Computed values

## cubic BaSnO3 (Pm-3m, No. 221)
r²SCAN results
mass per unit volume: 7.16 g/cc
energy above the convex hull of competing phases: -36 meV per atom
cohesive energy of the solid: 5.23 eV per atom
experimental value: density = 7.24 g/cm³

## BaSr(O2)2 (C2/m, No. 12)
r²SCAN results
G-modulus: 26 GPa
Young's modulus of elasticity: 67 GPa

## InNbO3 (indium niobium oxide) (R-3, No. 148), (0001) slab
the study of adsorption in HSE06 (starting from r2SCAN's structures) results
energy of adsorption of CO from the Heyd–Scuseria–Ernzerhof (HSE06) functional: 0.01 eV

## raspite (PbWO4) (P21/c)
HSE06 results
calculated electronic band gap: 4.0 eV
experimental value: optical gap = 3.75 eV (6 K, exciton band from reflectance with Kramers-Kronig analysis)

## (010) intermetallic LaNi4Pt surface (Cmmm, No. 65)
r²SCAN results
remark: on the LaPt side of (010), O next to La, H to La and Pt
r²SCAN barrier height ΔE‡ for dissociating adsorbed H2O: 0.02 eV
energy of the H2O dissociation transition state with the r2SCAN functional: -0.792 eV

## Ba4TiAs4 (barium titanium arsenide) (P-43n, No. 218)
r2SCAN+rVV10 results
net magnetization: 0.0 μB/atom

## Ta3N (R-3m)
r²SCAN results
net magnetization: 0.0 μB/atom

## GaGeO3 (P-31m, No. 162)
HSEsol results
calculated lowest direct bandgap: 4.16 eV
calculated E_g^SOC: 4.06 eV
mass per unit volume: 5.19 g/cc
energy above the convex hull of competing phases: 51 meV per atom

## (110) intermetallic Ti3Cu4Al2 surface (Cmcm, No. 63)
r²SCAN results
γ_surf: 2.0 J/m2

## MgCd2Te3 (magnesium cadmium telluride) (I-4m2, No. 119), (100) slab
r2SCAN+rVV10 results
γ_surf: 0.4 J/m2

## eulytite (Bi4Si3O12), (110) slab
r2SCAN+rVV10 results
depth of the conduction band minimum below the vacuum level in semilocal DFT: 2.12 eV
depth of the valence band maximum below the vacuum level in semilocal DFT: 6.67 eV

## intermetallic Ti6InBi (Pm-3, No. 200)
r²SCAN results
compression modulus: 108 GPa

## Ba7Pt5 (C2/m)
r2SCAN+rVV10 results
mass per unit volume: 7.76 g/cc
energy above the convex hull of competing phases: 35 meV per atom
cohesive energy of the solid: 4.57 eV per atom
electronic density of states at the Fermi level N(E_F): 0.48 per eV per atom

## Na2Sn2Se3 (sodium tin selenide) (P21/c, No. 14)
r2SCAN+rVV10 results
mass per unit volume: 4.55 g/cc
energy above the convex hull of competing phases: 59 meV per atom
cohesive energy of the solid: 3.24 eV per atom

## MgSnAsP (Cc, No. 9)
HSE06 results
net magnetization: 0.0 μB/atom

## NaDyS2 (sodium dysprosium sulfide) (R-3m, No. 166)
r2SCAN+rVV10 results
mass per unit volume: 4.67 g/cc
energy above the convex hull of competing phases: -142 meV per atom

## Ti7VO16 (titanium vanadium oxide) (Immm, No. 71)
r2SCANh results
calculated electronic band gap: 2.1 eV
experimental value: Ti0.875V0.125O2 (alloy, I41/amd): band gap = 2.59 eV (295 K, diffuse reflectance)

## Ti5B6 (titanium boride) (Cmmm, No. 65), (010) slab
the study of adsorption in HSE06 (starting from r2SCAN's structures) results
energy of adsorption of CO from the Heyd–Scuseria–Ernzerhof (HSE06) functional: -3.738 eV

## Ni3IrSb8 (P2/m)
r²SCAN results
volume per atom: 22 Å^3/atom

## CoTh3Te2 (cobalt thorium telluride) (C2/m, No. 12), (021) slab, treated as non-magnetic
r²SCAN results
E_vac − E_F: 3.4 eV

## zinc-blende AlP, Ni_Al
the study of a defect (r2SCAN, along one configuration coordinate) results
FWHM of the defect emission band at room temperature: 0.26 eV
Huang–Rhys parameter S of the defect center: 5.3

## Rb3CuO2 (rubidium copper oxide) (P21/c, No. 14), gap: HSE06, wavelength: 589, thickness: 500
r²SCAN results
calculated Kane energy E_P of the lowest direct interband transition: 0.00 eV

## AlIr2O6 (aluminum iridium oxide) (P42/mnm, No. 136)
r²SCAN results
calculated electronic band gap: 0.0 eV

## AgSc7B24O48 (P1)
r²SCAN results
remark: the magnetic order is undecided
maximum atomic magnetic moment μ_max: 0.74 μ_B
saturation magnetization: 0.03 T
ferromagnetic stabilization energy relative to the lowest competing magnetic order: 0.0 meV per magnetic atom

## P4O7S (P-1, No. 2)
DD-r2SCANH results
offset of the lowest direct gap above the band gap computed with DD-r²SCANH: 0.17 eV

## (210) B27 TiSi surface
r2SCAN+rVV10 results
γ_surf: 1.8 J/m2

## Fe7Sc(PO4)8 (P1, No. 1)
r2SCAN+U results
formation energy from the elements: -2.3 eV per atom

## (112) intermetallic Er4Pd3Cu surface (Pmm2, No. 25)
r²SCAN results
γ_surf: 1.3 J/m2

## intermetallic Y2Au3Cd3 (R3m, No. 160)
r²SCAN results
calculated electronic band gap: 0.0 eV

## Zr26MoO54 (zirconium molybdenum oxide) (Fm-3m, No. 225)
r²SCAN results
calculated electronic band gap: 2.6 eV

## Cu2ZnSnTeSe3 (P1), (111) surface
r2SCAN+rVV10 results
remark: may be polar
γ_surf: 0.6 J/m2

## Al2(CN2)3 (R-3c, No. 167)
r2SCAN+rVV10 results
net magnetization: 0.0 μB/atom